Crystal, Symmetry, Case, observed, Functional, Remark, Result
K₂AgFeF₆, "Fm3̄m, No. 225", -, -, DFT (LDA), -, maximum local spin moment 4.070 Bohr magnetons
BiMnCrO6, P42nm, -, -, DFT-r2SCAN, -, maximum local spin moment 2.840 Bohr magnetons
CaVCo₃B, "P6/mmm, No. 191", -, -, DFT-PBE, -, maximum local spin moment 0.000 Bohr magnetons
VSn₂S₅Se, "P3m1, No. 156", -2.4% axial strain along [11̄00] at fixed cross-section, -, HSEsol, -, maximum local spin moment 1.447 Bohr magnetons
Bi2FeAlO6, P4/mmm, at 3 GPa, -, PBE+U, doubtful, maximum local spin moment 4.143 Bohr magnetons
K₂CoNiO₄, "P3̄m1, No. 164", -, -, rSCAN, -, maximum local spin moment 3.064 Bohr magnetons
Nd₂AlGaO₆, "R3̄, No. 148", -, -, revTPSS, -, maximum local spin moment 2.787 Bohr magnetons
Sr₂FeBiO₆, "Fm3̄m, No. 225", -, -, RPBE, not the ground state, maximum local spin moment 2.534 Bohr magnetons
Lu₂FeGe₃, "P6₃/mmc, No. 194", -, -, DFT-PBE, -, maximum local spin moment 1.610 Bohr magnetons
Li4MnCo3O8, R-3m, -, -, DFT-PBE, -, maximum local spin moment 2.227 Bohr magnetons
Pb2FeTaO6, Fm-3m, +3% uniaxial strain along [111], "unstrained Pb2FeTaO6 (alloy, R3m): ordered moment 3.08 μB (for Fe, 10 K, neutron powder diffraction)", r²SCAN0, not the ground state, maximum local spin moment 4.317 Bohr magnetons
Cu₂CoSnS₄, "Fmm2, No. 42", -, -, PBEsol0, -, maximum local spin moment 2.395 Bohr magnetons
Sc₂Ni₁₂P₇, "P6̄, No. 174", -, -, DFT-PBE, -, maximum local spin moment 0.000 Bohr magnetons
TlNiAsO4, C2/c, -, -, PBE+U, -, maximum local spin moment 1.790 Bohr magnetons
CdCl2-type MnCl₂, -, -, -, DFT (LDA), not the ground state, maximum local spin moment 4.301 Bohr magnetons
TiBiSc2O6, R32, -, -, DFT-r2SCAN, -, maximum local spin moment 0.423 Bohr magnetons
TiVO₄, -, 2D form, -, DFT-PBEsol, doubtful, maximum local spin moment 0.919 Bohr magnetons
La₃Fe₅SiO₁₄, "P3, No. 143", -, -, PBE+U, -, maximum local spin moment 4.240 Bohr magnetons
Ag₂CoInF₇, "Imma, No. 74", -, -, DFT-r2SCAN, -, maximum local spin moment 2.770 Bohr magnetons
MnP-type FeAs, "Pnma, No. 62", -1.2% (010) biaxial strain, "unstrained FeAs (orthorhombic MnP-type, Pnma): ordered moment 0.5 μB (powder, for Fe, 12 K, neutron diffraction)", DFT (LDA), doubtful: the smearing may have much effect on the result, maximum local spin moment 0.729 Bohr magnetons
rocksalt VN, "Fm3̄m, No. 225", cell parameters taken from TiN, "VN (Fm-3m): Poisson's ratio 0.256 (film, VRH average of measured elastic constants); unstrained VN (NaCl type, Fm-3m): Debye temperature 527 K (298 K, diffraction, X-ray Debye-Waller factors)", revPBE, -, maximum local spin moment 0.000 Bohr magnetons; Poisson's ratio (Hill) 0.256; vL (polycrystal) 7.929 km s⁻¹; transverse sound velocity vt of the polycrystalline aggregate 4.543 km s⁻¹; θD from elastic constants 704.4 K
La₂FeSiO₆, "P1̄, No. 2", -, -, DFT-r2SCAN, not the ground state, maximum local spin moment 3.361 Bohr magnetons
CoZrNb₂O₈, "P2, No. 3", -, -, PBE+U, -, maximum local spin moment 2.740 Bohr magnetons
Be₂MnV₂O₆, "Pnnm, No. 58", -, -, DFT-r2SCAN, -, maximum local spin moment 4.440 Bohr magnetons